DFT results

strontium dialuminate (SrAl<sub>4</sub>O<sub>7</sub>) in C2/c, +1% [010] uniaxial strain; optB86b-vdW; computed band gap E<sub>g</sub> 3.79 eV [experimental value: SrAl4O7 (C2/c): optical gap 5.11 eV (powder, doped with 15% Dy3+, combustion synthesis, UV absorption)]
SrAgBi in I4<sub>1</sub>md; r²SCAN; V/N 31.5 A^3/atom [experimental value: SrAgBi (P63/mmc): volume 29.10 Å³/atom (diffraction)]
RbKBr2 in Fm-3m; mTASK; computed E<sub>g</sub>^dir 9.020 eV
Hf3Ge3N8 in R-3m; r²SCAN; computed band gap E<sub>g</sub> 1.79 eV